First-principles data

PBE+U gives MnScRbF$_{6}$ in Imma, no. 74 an E$_{f}$ of -3.6 eV per atom.
PBE+D3(BJ) gives CuSnO2 in P4mm an E$_{f}$ of -0.8 eV per atom.
Measurements on MoN (phase not stated) find a formation enthalpy of -70 kJ/mol. PET-MAD-S 1.6 (machine-learned potential) predicts that WC-type MoN has an E$_{f}$ of -0.4 eV per atom.
SevenNet-0 (machine-learned potential) gives AuGaO2 in R3m (remark: doubtful: it includes the strain energy of another functional's geometry) an E$_{f}$ of -0.7 eV per atom.
As measured, TaLiO3 (rhombohedral, R3c) has a formation enthalpy of -1416 kJ/mol, or -2.935 eV/atom (powder, 298 K, oxide melt solution calorimetry with thermochemical cycle). PBEsol gives ilmenite-type TaLiO$_{3}$ in R$\bar{3}$, no. 148 an E$_{f}$ of -2.7 eV per atom.
PBEsol predicts that ordered Ge$_{0.5}$Si$_{0.5}$O$_{2}$ in C2/m, no. 12 has an E$_{f}$ of -2.3 eV per atom.
r2SCAN gives BiAl₂Ni₄Sb in No. 6 (remark: doubtful: it includes the strain energy of another functional's geometry) an E$_{f}$ of -0.2 eV per atom.
LDA gives HfTaCN in P3m1, no. 156 an E$_{f}$ of -1.0 eV per atom.
Experiment gives TaYO4 (M' monoclinic, P2/c) a formation enthalpy of -2067 kJ/mol (powder, 298 K, oxide melt solution calorimetry with literature oxide enthalpies). PBEsol gives TaYO$_{4}$ in P$\bar{4}$m2, no. 115 an E$_{f}$ of -3.2 eV per atom.
In the lab, InSb (F-43m) shows a formation enthalpy of -30.5 kJ/mol, or -0.158 eV/atom (cubic, 298 K). WC predicts that InSb has an E$_{f}$ of -0.1 eV per atom.
PBE predicts that LiYFe in Pnma has an E$_{f}$ of 0.3 eV per atom.
r2SCAN predicts that Cd$_{2}$AsI in R3m, no. 160 (remark: doubtful: it includes the strain energy of another functional's geometry) has an E$_{f}$ of -0.4 eV per atom.
r2SCAN+D3(BJ)-ATM gives pyrochlore Zr$_{2}$Lu$_{2}$O$_{7}$ in Fd$\bar{3}$m, no. 227 an E$_{f}$ of -3.8 eV per atom.
r2SCAN predicts that YRbOSe in Pmm2, no. 25 has an E$_{f}$ of -2.2 eV per atom.
PBEsol gives SnTiSi$_{2}$O$_{8}$ in Immm, no. 71 (remark: doubtful: it includes the strain energy of another functional's geometry) an E$_{f}$ of -2.5 eV per atom.
PBEsol gives PbCsI$_{2}$Br perovskite in P4/mmm, no. 123 an E$_{f}$ of -1.2 eV per atom.
Experiment gives ZnAg (phase not stated) a formation enthalpy of -14.2 kJ/mol (298 K). PET-OMat-S (machine-learned potential) gives ZnAg in P4/mmm, no. 123 (remark: doubtful: it relaxed to a cell whose proportions differ from the given one's by over 8%) an E$_{f}$ of -0.1 eV per atom.
PET-OMat-S (machine-learned potential) gives H$_{12}$CrAs$_{4}$Cl$_{2}$I in C2/m, no. 12 (remark: doubtful: it relaxed to a cell whose proportions differ from the given one's by over 8%) an E$_{f}$ of -0.2 eV per atom.
PBEsol gives In3GaN2As2 in P-4m2 an E$_{f}$ of 0.1 eV per atom.
r2SCAN predicts that ordered Si$_{0.75}$Ge$_{0.25}$O$_{2}$ in Pmmm, no. 47 has an E$_{f}$ of -2.6 eV per atom.
PBE gives TaWO4 in Cmmm an E$_{f}$ of -2.2 eV per atom.
PBE predicts that NiDySi in Pnma, no. 62 has an E$_{f}$ of -0.8 eV per atom.
PET-OMAD-S+D3(BJ) (machine-learned potential) predicts that Zr$_{3}$Si$_{3}$N$_{8}$ in P$\bar{6}$, no. 174 has an E$_{f}$ of -1.2 eV per atom.
PBE+U predicts that Au$_{2}$Ni$_{6}$Eu$_{3}$ in Im$\bar{3}$m, no. 229 has an E$_{f}$ of -0.2 eV per atom.